DFT results

Within PBEsol+DMFT, VSn₂(0001) surface in P6₂22 (slab thickness = 7.3 Å) is found to have a maximum long-time d-shell magnetic moment in the paramagnetic phase of 2.937 μB and a largest instantaneous d-shell magnetic moment of 3.269 μB.

Within OFR2, YHOSe in P2₁/m is found to have a theoretical direct band gap of 2.901 eV.

Within PBEsol, a Pᵢ× center in Ga₈P₇As in Fmm2 (pure-element reservoirs, 32-atom supercell) (remark: doubtful) is found to have a formation energy E_f of 3.39 eV.

A two-dimensional crystal of Sc₄C₂F₃ in P3̄m1 (2-layer) was studied in HSE06+D3(BJ), where its N(E) within ~0.2 eV of EF equals 0.262 states/eV per atom.

Cd3Hg2S4Se in I-4m2 was studied in HISS, where its theoretical energy gap equals 1.38 eV.

Within LDA, a Hᵢ× center in MoNi₈ in I4/mmm (27-site supercell) is found to have a N(E) within ~0.4 eV of EF of 1.186 states/eV per atom.

Within r2SCAN+rVV10, MoCo₂Cu in I4/mmm is found to have a theoretical energy gap of 0.00 eV.

A Se_S× center in Ba₂Cu₂SSe₂ in C2/m (28-site supercell) was studied in HSE06, where its theoretical largest spacing between adjacent energy levels near the Fermi level equals 1.988 eV and its theoretical HOMO-LUMO gap equals 1.988 eV.

Within r²SCAN, MgZnO₂(1 0 0) surface in Pmma (slab thickness = 10.6 Å) is found to have a theoretical energy gap of 2.95 eV. Experiment gives MgZnO2 (alloy, P63mc) a band gap of 4.5 eV (film).

CaLaPd₄Ga₂ in P6̄m2 was studied in PET-OMAD-S (machine-learned potential), where its volume per atom equals 19.5 Å³/atom.

Ga₂AlP₃(1 0 0) surface in C2 (slab thickness = 5.8 Å) was studied in PBEsol, where its electron affinity (EA) equals 5.08 eV.

An In_Zr center in rocksalt ZrN (1 of 16 replaced) was studied in PBEsol, where its substitutional energy equals 5.27 eV.